LuSi<sub>2</sub>NbO<sub>8</sub> [I-4m2] ((001)-plane biaxial strain: +3%) was studied in PBE, where its atomic volume equals 11.6 Å3/atom.
Within PBEsol, Y2Ga3N5 [Immm] is found to have an atomic volume of 11.6 Å3/atom.
Al<sub>5</sub>P<sub>3</sub>As<sub>2</sub> [R3m] was studied in GFN1-xTB (tight binding), where its atomic volume equals 21.5 Å3/atom.
YNbSi<sub>4</sub> [I4/mmm] was studied in PBE, where its atomic volume equals 18.9 Å3/atom.
Within r2SCAN, LuAlO<sub>3</sub> (LuAP) [P6<sub>3</sub>/mmc] ((10-10)-plane biaxial strain: -1.5%) is found to have an atomic volume of 11.2 Å3/atom.
When unstrained YTaO4 (P2/c) is measured, the volume is 12.22 Å³/atom (diffraction). M'-YTaO4 [P2/c] (-1.5% biaxial strain in the (001) plane) was studied in PBEsol, where its atomic volume equals 11.9 Å3/atom.
Experimentally, RbInS2 (C2/c) has a volume of 29.33 Å³/atom (diffraction). Within PBEsol, RbInS<sub>2</sub> [I4/mcm] is found to have an atomic volume of 26.6 Å3/atom.
Na<sub>6</sub>GeS [P-6m2] (under an applied pressure of 1 GPa) was studied in PBE, where its atomic volume equals 24.8 Å3/atom.
Within PBE, Ta<sub>2</sub>HfSi<sub>6</sub> [C222] is found to have an atomic volume of 15.2 Å3/atom.
TiAl<sub>3</sub>O<sub>6</sub> [R3] ((0001)-plane biaxial strain: +2.25%) was studied in MACE-MPA-0 (machine-learned potential), where its atomic volume equals 9.4 Å3/atom.
WMoS<sub>3</sub>Se [P3m1] ((0001)-plane biaxial strain: +0.8%) was studied in GFN1-xTB (tight binding) (remark: doubtful: it relaxed to a cell whose proportions differ from the given one's by over 8%), where its atomic volume equals 18.0 Å3/atom.
Within PBE, MgLa<sub>3</sub> [Pm-3m] is found to have an atomic volume of 35.1 Å3/atom.
Within PBE, La<sub>2</sub>ScGaO<sub>6</sub> [P4/mmm] is found to have an atomic volume of 12.7 Å3/atom.
When BN (F-43m) is measured, the volume is 5.91 Å³/atom (diffraction). Within rVV10, BN (boron nitride) [Fmm2] is found to have an atomic volume of 9.2 Å3/atom.
Within GFN1-xTB (tight binding), SiGe3 [R3m] is found to have an atomic volume of 23.7 Å3/atom.
Within PBE+D3(BJ), GaBNP [P-6m2] (under an applied pressure of 1 GPa) is found to have an atomic volume of 14.9 Å3/atom.